Simulation summary

ordered CdS₀.₅Te₀.₅ (P4/mmm) by PBEsol+U → volume 23.6 Å³ per atom
orthorhombic TiNiSi (Pnma), at 9 GPa by DFT (PBE) → volume 12.6 Å³ per atom; vs measured: TiNiSi (Pnma) at ambient pressure: volume 13.19 Å³/atom (diffraction)
ReNiBi (F4̄3m) by MACE-MPA-0 (machine-learned potential) → volume 18.4 Å³ per atom
Ta₂WNbP₄ (P3m1) by DFT (PBEsol) → volume 15.2 Å³ per atom
orthorhombic zinc silicon nitride (Pna2₁), (010)-plane biaxial strain: +1.6% by r2SCAN meta-GGA → volume 10.5 Å³ per atom
Ta₃Nb₃As₂P₄ (Cm), (001)-plane biaxial strain: -3% by PET-OMAD-S (machine-learned potential) → volume 15.5 Å³ per atom
CdZn₂O₃ (P6₃mc), under uniaxial strain of +1.6% in the [0001] direction by r2SCAN meta-GGA → volume 13.2 Å³ per atom
ordered W₀.₅Mo₀.₅S₁.₇₅Se₀.₂₅ (Pm), (001)-plane biaxial strain: -1.6% by r²SCAN+D3(BJ) → volume 17.8 Å³ per atom
Ba₂PbSnO₆ (P4/mmm) by SevenNet-0 (machine-learned potential) → volume 15.6 Å³ per atom
Y₂Ge₂Te₅ (P3m1), P3m1 ordering, 36% unlike pairs by rVV10 → volume 32.4 Å³ per atom
Sn₃SSe₅ (P3m1), (0001)-plane biaxial strain: +1% by SevenNet-0+D3(BJ) (machine-learned potential) → volume 24.5 Å³ per atom
FeCl2 (R-3m) by vdW-DF2 → volume 22.9 Å³ per atom; vs measured: volume 21.91 Å³/atom (diffraction)